Calculated properties

DFT (LDA) run on Co3Cu3FeW [P-4m2] (remark: doubtful: it includes the strain energy of another functional's geometry) finished: E_f = 0.1 eV per atom
r2SCAN+rVV10 run on Pb2SeTe [P2_1/m] finished: V/N = 32 Å³/atom
DFT (LDA) run on beta-PtTi finished: E_f = -0.8 eV per atom
HSE06@PBE run on FHfN [P-1], (001)-plane biaxial strain: +1% finished: calculated lowest direct band-gap energy E_dir = 4.267 eV
DFT (LDA) run on MnO6Sr2Ti [Fm-3m], (001)-plane biaxial strain: +1.2% (remark: doubtful) finished: conduction-band effective mass = 0.50 m₀
DFT-PBEsol run on BaZnOS [Cmcm], +3.6% biaxial strain in the (100) plane finished: lattice constant a = 3.843 Å, unit-cell parameter b = 13.24 Å, lattice constant c = 6.281 Å, mass density = 5.212 g/cc, average distance from each atom to its closest neighbor = 2.299 Å, minimum distance from S to its nearest neighbors = 2.306 Å; vs measured: BaZnOS (Cmcm): a = 3.962, b = 12.854, c = 6.117 Å (240 K, diffraction, on the paper's own axes)
DFT (r2SCAN) run on L12 MnPd3 finished: V/N = 15 Å³/atom; vs measured: MnPd3 (I4/mmm): volume 14.83 Å³/atom (diffraction)
DFT-PBEsol run on AlAsInP [Pmm2], +1% strain applied along the [100] axis finished: calculated band gap = 1.1 eV
DFT-PBE run on Cr3Pb [Pm-3n] (remark: doubtful) finished: DOS near E_F (about ±0.2 eV) = 1.055 states/eV per atom
DFT-PBEsol run on gamma-Si3N4 [Fd-3m] (remark: without LO-TO splitting) finished: highest optical phonon frequency at Γ = 955 cm-1; vs measured: Si3N4 (beta, P63/m): highest zone-centre phonon 1045 cm⁻¹ (ceramic, 300 K, micro-Raman)
PET-OMat-S (machine-learned potential) run on C2WZr [P-6m2] finished: E_f = -0.4 eV per atom
PBE+D3 run on rhombohedral Sb [R-3m], -1.2% biaxial strain in the (0001) plane (remark: doubtful: the k-mesh, or the interpolation on it, may be too coarse) finished: DOS near E_F (about ±0.2 eV) = 0.091 states/eV per atom